First-principles data

r2SCAN gives BaCa3Pd [Pm-3m, #221] a calculated E_gap of 0.0 eV.
r2SCAN gives AgIn12Sn6 [R-3, #148] a calculated E_gap of 0.0 eV.
r2SCAN+U+rVV10 predicts that NiPdF2 [R-3m, #166] has a calculated E_gap of 0.0 eV.
r2SCAN predicts that CuNi2S4 [Fd-3m, #227] has a calculated E_gap of 0.0 eV.
HSE06 predicts that BaBPO5 [P3221, #154] has a calculated E_gap of 7.5 eV.
HSE06 predicts that Mn2GeSe4 [I-4, #82] has a calculated E_gap of 2.1 eV.
HSE06 predicts that MgZnSi2O6 [C2/c] has a calculated E_gap of 6.0 eV.
HSE06 predicts that RhPd4Au [C2/m] has a calculated E_gap of 0.0 eV.
r2SCAN predicts that Y5PS5 [C2/m, #12] has a calculated E_gap of 0.0 eV.
r2SCAN gives Ba2ScMg3Sn4 [P-4m2, #115] a calculated E_gap of 0.0 eV.
HSE06 gives Cs2TlCu2F7 [I4/mmm, #139] a calculated E_gap of 2.9 eV.
HSE06 predicts that K3In3RhO8 [R-3m, #166] has a calculated E_gap of 1.5 eV.
HSE06 gives CaHfO3 [P4mm, #99] a calculated E_gap of 5.2 eV.
HSE06 gives PbCrTcO6 [P312, #149] a calculated E_gap of 0.5 eV.
HSE06 gives AcV3(BO3)4 [R3, #146] a calculated E_gap of 3.0 eV.
When Sr2MnGe2OS6 (P-421m) is measured, the band gap is 3.51 eV (optical). HSE06 gives melilite-type Sr2MnGe2OS6 a calculated E_gap of 3.5 eV.
HSE06 predicts that Rb2P3 [Fddd, #70] has a calculated E_gap of 1.7 eV.
r2SCAN+rVV10 gives Ba4Se2BrCl [P2/m, #10] a calculated E_gap of 0.0 eV.
As measured, RbZn4As3 (P4/mmm) has a band gap of 0.58 eV (polycrystal, Arrhenius fit of intrinsic resistivity above 595 K). HSE06 predicts that RbZn4As3 [R-3m, #166] has a calculated E_gap of 0.6 eV.
In the lab, Ga2Te5 (I4/m) shows a smallest direct gap of 1.36 eV (film, optical absorption corrected for scattering). GW (G0W0@r2SCAN) predicts that Ga2Te5 [I4/m, #87] has a calculated E_gap of 1.6 eV.
r2SCAN+U gives RbCu2(SO4)2(OH)·H2O [Cm, #8] a calculated E_gap of 2.4 eV.
HSE06 predicts that C3H10NO3P [P21, #4] has a calculated E_gap of 7.5 eV.
HSE06 predicts that Ca2MgTaO6 [P21/c, #14] has a calculated E_gap of 0.3 eV.
HSE06 predicts that MgZrRhIn [F-43m, #216] has a calculated E_gap of 0.7 eV.
r2SCAN+rVV10 gives Fr2IBr [R-3m] a calculated E_gap of 4.0 eV.
As measured, Mo3Se4 (R-3) has a band gap of 0 eV (Chevrel phase, a metal, no gap). HSE06 gives Mo3Se4 [R-3] a calculated E_gap of 0.0 eV.
r2SCAN+U predicts that La4MnSi3O13 [P63, #173] has a calculated E_gap of 4.4 eV.
r2SCAN gives HfRh3Ga2 [P-3m1, #164] a calculated E_gap of 0.0 eV.
GW (G0W0@r2SCAN) gives ordered Mg0.5Zn0.5Se [Cm, #8] a calculated E_gap of 3.6 eV.
HSE06 gives ordered WTe0.5Se1.5 [P-6m2, #187] a calculated E_gap of 1.2 eV.
HSE06 gives Li4IrAgSn2 [P-4m2, #115] a calculated E_gap of 0.0 eV.
HSE06 predicts that K2NaPbF6 [P21/c, #14] has a calculated E_gap of 1.3 eV.